Computed values

We ran DFT (PBEsol) on CaNi5Si3 (#62) and found that its volume is 13 Å³ per atom.

When CaRh2O4 (Pnma) is calculated with DFT (r2SCAN), the volume is 11 Å³ per atom. In experiments on it, the volume is 10.48 Å³/atom (diffraction).

We ran DFT (r2SCAN) on Ru36B (#164) (no spin) and found that its volume is 13 Å³ per atom.

When indium antimonate (InSbO4) (#13) is calculated with DFT (r2SCAN), the volume is 12 Å³ per atom.

We ran r2SCAN+rVV10 on In2AlP3 (#9) and found that its volume is 24 Å³ per atom.

When K2Pt(IO3)6 (#148) is calculated with DFT (r2SCAN), the volume is 15 Å³ per atom.

When TbTh3 (#221) is calculated with DFT (r2SCAN), the volume is 32 Å³ per atom.

We ran r2SCAN0 on Mg7Sc16VO32 (#215) and found that its volume is 12 Å³ per atom.

When Y16Zr15SnO56 (#166) is calculated with DFT (r2SCAN), the volume is 13 Å³ per atom.

We ran DFT (r2SCAN) on Hf3As (#15) and found that its volume is 20 Å³ per atom. In the lab, it shows a volume of 19.83 Å³/atom (diffraction).

When lithium nickel vanadate (LiNiVO4) (#95) is calculated with hybrid DFT (HSE06), the volume is 10 Å³ per atom.

When ordered RuSe0.5S1.5 (#4) is calculated with DFT (r2SCAN), the volume is 16 Å³ per atom.

When La3Ni2Ga3 (C2/m) is calculated with DFT (r2SCAN), the volume is 22 Å³ per atom.

When Cu32N (#221) (no spin) is calculated with DFT (r2SCAN), the volume is 11 Å³ per atom.

When Ni2Bi3 (#12) is calculated with DFT (r2SCAN), the volume is 22 Å³ per atom.

When Zr5C4 (#2) is calculated with DFT (r2SCAN), the volume is 15 Å³ per atom.

When Mn7SbO8(AsO4) (#74) is calculated with r2SCAN+U, the volume is 12 Å³ per atom. When it is measured, the volume is 11.87 Å³/atom (diffraction).

When MnAl7Ru8O32 (#2) is calculated with DFT (r2SCAN), the volume is 10 Å³ per atom.

When AgCuHgSnSe4 (#82) is calculated with r2SCANh, the volume is 26 Å³ per atom.

When PbAl30SiN32 (#215) (no spin) is calculated with DFT (r2SCAN), the volume is 11 Å³ per atom.

We ran DFT (r2SCAN) on RhSiTe (Pbca) and found that its volume is 19 Å³ per atom.

We ran DFT (r2SCAN) on HeSc32N32 (#215) (no spin) and found that its volume is 11 Å³ per atom.

When Cd2SiCAs4 (#82) is calculated with r2SCAN+rVV10, the volume is 21 Å³ per atom.

When Ir3Si2 (#164) is calculated with DFT (r2SCAN), the volume is 14 Å³ per atom.